Q: What does PBE+D3(BJ) give for HfCl4 (P2/c)?
A: The atomic volume is 27.3 Å^3/atom.
In the lab, it shows a volume of 27.35 Å³/atom (diffraction).

Task: estimate the rev-vdW-DF2 result for rhombohedral C (carbon) (R-3m, No. 166).
Answer: atomic volume 9.0 Å^3/atom
Measurements on C (Fd-3m) find a volume of 5.67 Å³/atom (diffraction).

Q: What does PBEsol give for trigonal PtSeTe (P3m1, No. 156)?
A: The atomic volume is 21.7 Å^3/atom.

Q: What does r²SCAN give for Pd4SiGe3 (I4mm)?
A: The atomic volume is 15.4 Å^3/atom.

Task: estimate the PBE result for tetragonal ordered NaAgTe0.5Se0.5 (P4mm, No. 99).
Answer: atomic volume 24.3 Å^3/atom

Task: estimate the MACE-MPA-0 (machine-learned potential) result for orthorhombic AlTaO4 (aluminum tantalate) (Cmc21, No. 36).
Answer: atomic volume 12.2 Å^3/atom
As measured, AlTaO4 (C2/m) has a volume of 11.73 Å³/atom (diffraction).

Task: estimate the r²SCAN result for NiAgCu2 (I-4m2).
Answer: atomic volume 12.6 Å^3/atom

Q: What does MACE-MPA-0+D3(BJ) (machine-learned potential) give for orthorhombic Au2O3 (gold(III) oxide) (Fdd2, No. 43)?
A: The atomic volume is 13.6 Å^3/atom.
In the lab, Au2O3 (Fdd2) shows a volume of 12.95 Å³/atom (diffraction).

Q: What does MEAM (force field) give for tetragonal Ni2Cu3 (I4/mmm, No. 139)?
A: The atomic volume is 11.4 Å^3/atom.

Task: estimate the SevenNet-l3i5+D3(BJ) (machine-learned potential) result for anatase titanium dioxide (I41/amd, No. 141).
Answer: atomic volume 11.5 Å^3/atom
When it is measured, the volume is 11.17 Å³/atom (diffraction).

Task: estimate the PBE result for orthorhombic Li2PdH2 (Fmmm, No. 69) (remark: doubtful: it relaxed to a cell whose proportions differ from the given one's by over 8%).
Answer: atomic volume 10.0 Å^3/atom

Q: What does MACE-MPA-0 (machine-learned potential) give for TaNb2N3 (R32)?
A: The atomic volume is 10.9 Å^3/atom.

Q: What does MACE-MPA-0 (machine-learned potential) give for Na2LiSbO4 (P-6m2)?
A: The atomic volume is 13.4 Å^3/atom.

Task: estimate the PBEsol result for monoclinic ordered PdTe0.5Se1.5 (P21, No. 4).
Answer: atomic volume 20.4 Å^3/atom

Q: What does PET-OMat-S (machine-learned potential) give for half-Heusler TaFeSb (F-43m, No. 216)?
A: The atomic volume is 17.6 Å^3/atom.

Task: estimate the r²SCAN result for orthorhombic In2B2AlSb5 (C2221, No. 20).
Answer: atomic volume 26.6 Å^3/atom

Task: estimate the rigid-ion Morse (force field) result for triclinic TiSnSiO6 (P1, No. 1).
Answer: atomic volume 15.2 Å^3/atom

Task: estimate the PET-MAD-S 1.6 (machine-learned potential) result for rhombohedral ordered Sn2.5Ge0.5C2 (R3m, No. 160).
Answer: atomic volume 18.0 Å^3/atom

Q: What does PBEsol give for monoclinic ordered AlAs0.5P0.5 (P21/m, No. 11)?
A: The atomic volume is 22.4 Å^3/atom.

Task: estimate the PBEsol result for monoclinic InGaO3 (Cm, No. 8).
Answer: atomic volume 12.0 Å^3/atom
When InGaO3 (P63/mmc) is measured, the volume is 11.42 Å³/atom (diffraction).

Task: estimate the PBE+D3(BJ) result for ZrTe2 (C2/m).
Answer: atomic volume 28.4 Å^3/atom

Q: What does PBEsol give for trigonal ordered Sn0.25Si0.75 (P3m1, No. 156)?
A: The atomic volume is 23.3 Å^3/atom.

Q: What does GFN1-xTB (tight binding) give for orthorhombic Pb6ZnSnSe3Te5 (Amm2, No. 38)?
A: The atomic volume is 27.4 Å^3/atom.

Q: What does PBE give for monoclinic ordered Sn0.25Ge0.75O2 (P2/m, No. 10)?
A: The atomic volume is 10.4 Å^3/atom.